DFT results

CrSBr (Pmmn, no. 59), transition: Curie / HSE06 fit to orders / mean-field estimate of the Curie point from J_ij fitted to HSE06 spin-configuration energies: 284 K / HSE06 Weiss constant from a fit to ordered spin states: 284 K / magnon bandwidth from HSE06 energy mapping: 68 meV [experiment: highest magnon energy 45 meV (roughly, by inelastic neutron scattering, on single crystals)]
inverse spinel NiMn₂O₄ (P4₁22, no. 91), transition: Curie / HSE06 fit to orders / mean-field estimate of the Curie point from J_ij fitted to HSE06 spin-configuration energies: 185 K / HSE06 Weiss constant from a fit to ordered spin states: -95 K / magnon bandwidth from HSE06 energy mapping: 67 meV / magnon stiffness by total-energy mapping with HSE06: 80 meV Å² [experiment: NiMn2O4 (Fd-3m): Curie-Weiss temperature -392 K]
Mn6TeO12 (R-3), transition: Curie / HSE06 fit to orders / mean-field estimate of the Curie point from J_ij fitted to HSE06 spin-configuration energies: 173 K / HSE06 Weiss constant from a fit to ordered spin states: 173 K / magnon bandwidth from HSE06 energy mapping: 44 meV / magnon stiffness by total-energy mapping with HSE06: 16 meV Å²
LaNdMn₂As₂Te₂ (Pmm2, no. 25), transition: Curie / HSE06 fit to orders / mean-field estimate of the Curie point from J_ij fitted to HSE06 spin-configuration energies: 890 K / HSE06 Weiss constant from a fit to ordered spin states: -1513 K / magnon bandwidth from HSE06 energy mapping: 103 meV
AlVO₃ (aluminum vanadium oxide) (R3c, no. 161), transition: Curie / HSE06 fit to orders / mean-field estimate of the Curie point from J_ij fitted to HSE06 spin-configuration energies: 65 K / HSE06 Weiss constant from a fit to ordered spin states: 65 K / magnon bandwidth from HSE06 energy mapping: 38 meV / magnon stiffness by total-energy mapping with HSE06: 29 meV Å²
MnGeO₄ (Pmma, no. 51), transition: Curie / HSE06 fit to orders / mean-field estimate of the Curie point from J_ij fitted to HSE06 spin-configuration energies: 58 K / HSE06 Weiss constant from a fit to ordered spin states: -97 K / magnon bandwidth from HSE06 energy mapping: 15 meV
Ni3Cr4NbO12 (P1), transition: Curie / HSE06 fit to orders / mean-field estimate of the Curie point from J_ij fitted to HSE06 spin-configuration energies: 209 K / HSE06 Weiss constant from a fit to ordered spin states: -127 K / magnon bandwidth from HSE06 energy mapping: 64 meV / magnon stiffness by total-energy mapping with HSE06: 166 meV Å²
CdFe₂Te₄ (cadmium iron telluride) (Pc, no. 7), transition: Curie / HSE06 fit to orders / mean-field estimate of the Curie point from J_ij fitted to HSE06 spin-configuration energies: 1266 K / HSE06 Weiss constant from a fit to ordered spin states: -1575 K / magnon bandwidth from HSE06 energy mapping: 147 meV